Computed values

When O4Sr2Ta (I4/mmm) (pressurized to 2 GPa) is calculated with HSE06, the cell volume per atom is 14 Å³/atom. When S2Sc2Se2Sn (Cm) is calculated with r2SCAN+SOC, the cell volume per atom is 25 Å³/atom. When Al3Ga2Zr (P-4m2) is calculated with SevenNet-0 (machine-learned potential), the cell volume per atom is 18 Å³/atom. We ran HISS on O7Si2SrTi (Cmcm) and found that its cell volume per atom is 12 Å³/atom. When Mg2Zn3O5 (Imm2) is calculated with MACE-MPA-0 (machine-learned potential), the cell volume per atom is 12 Å³/atom. When As4BePbSnZn (I-4) is calculated with vdW-DF2, the cell volume per atom is 27 Å³/atom. We ran PET-OMAD-S (machine-learned potential) on GeMg3Se4 (I-42m) and found that its cell volume per atom is 27 Å³/atom. We ran r2SCAN on TiCr5 (C2/m) (-1.6% biaxial strain in the (010) plane) and found that its cell volume per atom is 12 Å³/atom. When Cd4S2Se3Zn (Imm2) is calculated with PET-OMat-S (machine-learned potential), the cell volume per atom is 27 Å³/atom. When Ca2PtZn (Amm2) is calculated with r2SCAN, the cell volume per atom is 24 Å³/atom. We ran HSE06 on Ta5Cr (P-3m1) and found that its cell volume per atom is 17 Å³/atom. When S2SeSn2TeZn2 (Pm) is calculated with rev-vdW-DF2, the cell volume per atom is 26 Å³/atom. We ran r2SCAN on Mo2NbTa (Pm) and found that its cell volume per atom is 17 Å³/atom. When Au2CuGa3Sn3Zr3 (P-1) is calculated with HSE06, the cell volume per atom is 19 Å³/atom. When defect chalcopyrite Al2CdTe4 (I-4) is calculated with PET-OMAD-S (machine-learned potential), the cell volume per atom is 32 Å³/atom. When CdMg3O4 (R-3m) is calculated with LDA, the cell volume per atom is 10 Å³/atom. We ran optB88-vdW on AgAu2Sn2 (P-3m1) and found that its cell volume per atom is 24 Å³/atom. When Ga2Al3As5 (Cm) (-2.4% uniaxial strain along [100]) is calculated with r2SCAN, the cell volume per atom is 23 Å³/atom. When CdGaNaO4Zn (I-4) is calculated with PBEsol, the cell volume per atom is 13 Å³/atom. When Sb2Te3 (P21/m) is calculated with PBEsol, the cell volume per atom is 33 Å³/atom. In experiments on Sb2Te3 (R-3m), the volume is 31.24 Å³/atom (diffraction). When LiSTl (P3m1) is calculated with MS1, the cell volume per atom is 24 Å³/atom. When COTi4 (P2/m) is calculated with PBEsol, the cell volume per atom is 12 Å³/atom. We ran PBEsol on CdIn2O6Si (R3) and found that its cell volume per atom is 11 Å³/atom. When BaPdCdGa (R3m) (+1% uniaxial strain along [0001]) is calculated with PBEsol, the cell volume per atom is 26 Å³/atom. We ran SCAN+rVV10 on LiMgHgSb (F-43m) and found that its cell volume per atom is 21 Å³/atom. We ran r2SCAN on HfN4TiZr2 (Pmm2) and found that its cell volume per atom is 11 Å³/atom. We ran AM05 on CuFSeSr (P4/nmm) ([110] axis strained uniaxially by +2%) and found that its cell volume per atom is 18 Å³/atom. In the lab, unstrained CuFSeSr (P4/nmm) shows a volume of 18.25 Å³/atom (diffraction). When FeIr3 (P2/m) is calculated with HSE06, the cell volume per atom is 14 Å³/atom. When BaTiO3 (R-3) is calculated with PBEsol, the cell volume per atom is 14 Å³/atom. In experiments on BaTiO3 (R3m), the volume is 12.84 Å³/atom (diffraction). When CGe2Si (P-4m2) ([110] axis strained uniaxially by +2.25%) is calculated with LDA, the cell volume per atom is 16 Å³/atom. We ran r2SCAN+rVV10 on InLuSe2 (R3m) and found that its cell volume per atom is 27 Å³/atom. We ran HSE06 on Ag2CdSSe3Si (Cm) (under biaxial strain of +2% in the (001) plane) and found that its cell volume per atom is 25 Å³/atom.